First-principles data

Q: What does MACE-MPA-0+D3(BJ) (machine-learned potential) give for orthorhombic lanthanum tantalate?
A: The volume is 13.8 Å^3/atom.
When it is measured, the volume is 13.70 Å³/atom (diffraction).

Task: estimate the r2SCAN result for LaSc (Pmma).
Answer: volume 31.0 Å^3/atom

Task: estimate the PBE+D3(BJ) result for Ti2Cl3IBr2 (Pm).
Answer: volume 26.9 Å^3/atom

Task: estimate the PBEsol result for cubic vacancy-ordered double perovskite rubidium hexaiodostannate.
Answer: volume 41.8 Å^3/atom
Experimentally, Rb2SnI6 (Fm-3m) has a volume of 43.36 Å³/atom (diffraction).

Task: estimate the PBEsol result for GeN4Si2 (Pm).
Answer: volume 11.1 Å^3/atom

Task: estimate the PBEsol result for SeTeZn2 (P3m1).
Answer: volume 25.2 Å^3/atom

Task: estimate the r2SCAN+D3(BJ) result for AlN2Sc (C2/m).
Answer: volume 9.8 Å^3/atom

Q: What does PBE give for rutile iridium oxide?
A: The volume is 10.8 Å^3/atom.
When it is measured, the volume is 10.68 Å³/atom (diffraction).

Task: estimate the SevenNet-0 (machine-learned potential) result for Ga4SbAs3 (P-43m).
Answer: volume 25.2 Å^3/atom

Task: estimate the r2SCAN result for Al2HfO5 (Cmcm).
Answer: volume 11.0 Å^3/atom

Task: estimate the LDA result for Cl3GeI3InTl (R3m).
Answer: volume 29.5 Å^3/atom

Q: What does GFN1-xTB (tight binding) give for rock-salt gallium nitride?
A: The volume is 11.0 Å^3/atom.
In the lab, GaN (P63mc) shows a volume of 11.52 Å³/atom (diffraction).